Computed values

Calculations on a (10-10) film of ZnO (about 14 Å thick) with HSE06@PBE yield a calculated lowest direct bandgap of 2.464 eV.
With PBEsol, we obtain for the (001) surface of β-FeB [Pnma] (7.9 Å film) an average distance from each atom to its closest neighbor of 1.910 angstrom, a slab thickness between the outermost nuclei of 6.938 angstrom and a minimum interatomic distance of 1.678 angstrom.
Calculations on a V_O^{0} center (site 5 of 6) in ordered Hf0.25Zr0.75O2 [Pmm2] (24-atom cell, chemical potentials of the pure elements) with PBEsol yield a ΔE_f of 6.16 eV.
With LDA (VWN), we obtain for ordered Rb0.5Na0.5H [P4/mmm] (remark: doubtful: it includes the strain energy of another functional's geometry) a mixing enthalpy with respect to Fm-3m NaH and Fm-3m RbH of 104.5 meV per atom.
Calculations on an Ir_Pd center in CaPdBr6 [R-3] (1-in-4 replacement) with MACE-MPA-0 (machine-learned potential) yield a substitutional energy of -0.20 eV.
With PBE, we obtain for the (010) surface of HfZrO4 [P21/m] (5.4 Å film) (remark: doubtful: it includes the strain energy of another functional's geometry) a surface formation energy of 1.56 J m⁻².
In the lab, bulk GeP (C2/m) shows a band gap of 0.9 eV. With PBE+D3(BJ), we obtain for an ultrathin sheet of germanium phosphide [C2/m] (2L) a calculated energy gap of 0.70 eV.
With LAK, we obtain for dhcp aluminum a N(E) within ~0.4 eV of E_F of 0.365 states/eV per atom.
With PBE, we obtain for an ultrathin sheet of ordered NbSe0.75S1.25 (remark: doubtful) a N(E) within ~0.4 eV of E_F of 0.672 states/eV per atom.
With MACE-MPA-0 (machine-learned potential), we obtain for B4PN3 [Cm] a bulk modulus B of 242 GPa.
Calculations on the (001) surface of reidite (ZrSiO4) [I41/a] (5.2 Å film) with HSE06@PBE yield an ionization energy of 8.69 eV.
With PBEsol, we obtain for a neutral Hf vacancy in HfZrTi2N4 [Pmmm] (32-atom cell) a N(E) within ~0.4 eV of E_F of 0.387 states/eV per atom.
With PBEsol, we obtain for the (10-11) surface of Li3Al2 [R-3m] (11.1 Å film) an average distance from each atom to its closest neighbor of 2.726 angstrom, a slab thickness between the outermost nuclei of 11.23 angstrom and a minimum interatomic distance of 2.692 angstrom.
With MACE-MPA-0 (machine-learned potential), we obtain for CsRb3Na2O6 [Pmm2] a formation energy from the elements of -1.09 eV per atom.
With PBE, we obtain for a V_Zn^{0} center in zinc telluride [I-4m2] (Te-rich chemical potentials, 32 atoms per supercell, biaxial ε_∥ = -1% in (001)) a ΔE_f of 1.10 eV.
Experiment gives CrSiTe3 (R-3) an ordered moment of 2.86 μB (layered rhombohedral, single crystal, for Cr, 2 K, dc magnetization). With r2SCAN, we obtain for chromium silicon telluride [R-3] a largest on-site spin moment of 2.996 μ_B.